DFT results

| formula | space group | case | experiment | theory | average volume per atom [Å3/atom] |
|---|---|---|---|---|---|
| FeS | P6_3/mmc | - | FeS (P-62c): volume = 15.08 Å³/atom (294 K, diffraction) | LDA | 12 |
| BaSrCrNbO6 | F-43m | spins antiparallel between neighbouring (001) planes | - | GAM | 13 |
| spinel Ni2GeO4 | - | P = 2.5 GPa | - | rigid-ion Morse (force field) | 10 |
| Au2Sn3Pb | Pn-3m | - | - | HISS | 26 |
| BaAg2As2 | I4/mmm | at 4 GPa | BaAg2As2 (I4/mmm) at ambient pressure: volume = 23.02 Å³/atom (295 K, diffraction) | PBEsol | 21 |
| Ir2NiCuAl6 | Amm2 | at 5 GPa | - | PET-OMat-S (machine-learned potential) | 13 |
| LuNiIn2 | Cmcm | +2.4% biaxial strain in the (001) plane | - | PBEsol | 20 |
| FePd8 | I4/mmm | - | - | PBEsol | 14 |
| AgCu | P4/mmm | - | - | SevenNet-l3i5 (machine-learned potential) | 15 |
| ordered Sc0.25Al0.75N | P-43m | - | - | r2SCAN+SOC | 11 |
| CuZrF6 | I4/m | - | - | PBEsol | 16 |
| ordered ZnS0.25Se0.75 | Amm2 | - | - | r2SCAN | 22 |